DFT results

mTASK run on BiGaO3 [R3c, no. 161], on the lattice of BiAlO3 finished: calculated minimum direct band gap = 4.561 eV
r²SCANh run on ordered AlP0.5As0.5 [P-4m2, no. 115] finished: calculated minimum direct band gap = 2.281 eV
HSE run on chalcostibite CuSbS2 [Pnma], +3% uniaxial strain along [100], other dimensions held finished: calculated minimum direct band gap = 1.568 eV; vs measured: unstrained CuSbS2 (Pnma): smallest direct gap = 1.6 eV (300 K, optical absorption)
QSGW run on In2N3Sc [P-3m1, no. 164], -0.5% biaxial strain in the (0001) plane finished: calculated minimum direct band gap = 2.443 eV
HSE run on Br4Cl2Rb2Zr [C2/m, no. 12] finished: calculated minimum direct band gap = 4.058 eV
r²SCAN50 run on OSe3Te [P1, no. 1], +1% biaxial strain in the (010) plane finished: calculated minimum direct band gap = 4.627 eV
r²SCANh run on ordered BaSe0.25Te0.75 [Pmmm, no. 47], -1.6% biaxial strain in the (001) plane finished: calculated minimum direct band gap = 2.407 eV
r²SCAN run on ordered AlP0.5Sb0.5 [R3m, no. 160], at 4 GPa finished: calculated minimum direct band gap = 0.984 eV
GW (G0W0 from r²SCAN) run on GeO4Ti [Cc, no. 9], +2% biaxial strain in the (100) plane (remark: doubtful: the cells may differ in a second way, such as a distortion that only some of them made, so their differences needn't come from the stated change) finished: calculated minimum direct band gap = 7.066 eV
rSCAN run on CdMgSTe [Pmm2, no. 25], -4.5% biaxial strain in the (001) plane, other dimensions held finished: calculated minimum direct band gap = 1.567 eV
MN12-SX run on MgSe3Zn2 [P31m, no. 157] finished: calculated minimum direct band gap = 2.657 eV
evGW0@PBEsol run on CaMoO4 [P2/c, no. 13] finished: calculated minimum direct band gap = 5.252 eV; vs measured: CaMoO4 (I41/a): band gap = 4.76 eV (single crystal, optical absorption edge)
HSE run on GeS2Se2Si [C2, no. 5] finished: calculated minimum direct band gap = 2.926 eV, m_h* (harmonic average over directions) = 1.239 m0
HSE run on CaMg3Ta2N6 [P1], on the lattice of CaMg3As2N6 finished: calculated minimum direct band gap = 4.251 eV
HSE run on Hg2MgSe4Zn [R3m, no. 160] finished: calculated minimum direct band gap = 0.940 eV
r²SCANh run on N2ScY [Pmmn, no. 59], +1.5% biaxial strain in the (001) plane finished: calculated minimum direct band gap = 1.058 eV
HSE run on AlB2Ga2P5 [R3m, no. 160], at 1.5 GPa finished: calculated minimum direct band gap = 1.994 eV
HSE run on Al2GaN3 [P3m1, no. 156], -1% biaxial strain in the (0001) plane finished: calculated minimum direct band gap = 4.414 eV; vs measured: Al2GaN3 (alloy, P63mc): band gap = 4.87 eV (film, optical transmittance and reflectance)
B3LYP run on Sr4SiGeO8 [F222], +0.75% shear strain between [100] and [001] finished: calculated minimum direct band gap = 5.679 eV, ΔE vs. the undeformed cell = 0.096 meV/atom, shear stress σ_s = 0.256 GPa
DD-r²SCANH run on SrSc2HfO6 [P-3m1] finished: calculated minimum direct band gap = 5.954 eV
mBJ run on MgZn2Te3 [P31m] finished: calculated minimum direct band gap = 2.389 eV
DD-RSH-CAM run on cubic CaF6Zr finished: calculated minimum direct band gap = 14.40 eV
HSE run on AlBN2 [P3m1, no. 156], +6.75% shear strain between [11-20] and [1-100] finished: calculated minimum direct band gap = 6.134 eV
HSE run on C2O4Pb [C2/c, no. 15] finished: calculated minimum direct band gap = 4.331 eV
SOGGA run on BrClLa2O2 [P4mm, no. 99] finished: calculated minimum direct band gap = 3.741 eV
HSE run on CaF6Pd [Fm-3m, no. 225] finished: calculated minimum direct band gap = 4.485 eV, Hill shear modulus = 22.95 GPa, VRH-averaged elastic modulus E = 60.89 GPa, elastic tensor component C11 = 145.8 GPa, elastic tensor component C12 = 14.78 GPa, elastic tensor component C44 = 9.28 GPa
GW (G0W0 from r²SCAN) run on AlPSi [P3m1, no. 156] finished: calculated minimum direct band gap = 2.852 eV
mBEEF run on BiNbO4 [I41/a] finished: calculated minimum direct band gap = 3.446 eV; vs measured: BiNbO4 (P-1): optical gap = 3.36 eV (at an unstated temperature, by diffuse reflectance, on a polycrystal)
mTASK run on Ga2S2Se [Cc, no. 9], -2% biaxial strain in the (001) plane finished: calculated minimum direct band gap = 3.313 eV
r²SCAN0 run on K2SiP2 [Ibam] finished: calculated minimum direct band gap = 3.425 eV
TPSS run on rock-salt CaO, -1% biaxial strain in the (111) plane finished: calculated minimum direct band gap = 4.173 eV; vs measured: unstrained CaO (Fm-3m): smallest direct gap = 7.08 eV (assigned to Γ though others put the least direct gap at X, at an unstated temperature)
optB86b-vdW run on ordered BaTe0.75S0.25 [Pm-3m, no. 221] finished: calculated minimum direct band gap = 1.647 eV